Zr2N2Te in P6_3/mmc, at 15 GPa by HSE06 hybrid DFT -> volume per atom 15.1 A^3/atom
ordered Cd0.5Hg0.5Se0.75Te0.25 in R3m by DFT (PBEsol) -> ΔEf -0.34 eV atom⁻¹
Y6Sb3Te2Se in C2/m by r2SCAN meta-GGA -> volume per atom 28.7 A^3/atom
LiY2AuO2Te2 in P-4m2, +1.6% uniaxial strain along [100] by HSE06 hybrid DFT -> lowest ω_opt(Γ) (< 0 if imaginary) 32.30 cm^-1
KRhS2 in P-3m1 by DFT (PBEsol) (remark: doubtful) -> direction-averaged optical dielectric constant 9.891, 300 K lattice thermal conductivity (LTC) transverse to the c axis 19.09 W/(m K), c-axis lattice thermal conductivity at 300 K 4.266 W/(m K), directionally averaged long-wavelength refractive index 3.145
ilmenite nickel(II) titanate by B3LYP (remark: not the ground state; without LO-TO splitting) -> highest Γ-point phonon frequency 709 cm^-1; vs observed: highest zone-centre phonon = 705 cm⁻¹ (powder, Raman spectroscopy)
La3AuZn2 in P4/mmm by r2SCAN+D3(BJ)-ATM -> ΔEf -0.50 eV atom⁻¹
ordered Ba0.25Sr0.5Ca0.25Se in P2/m by DFT (PBEsol) -> static dielectric constant 13.4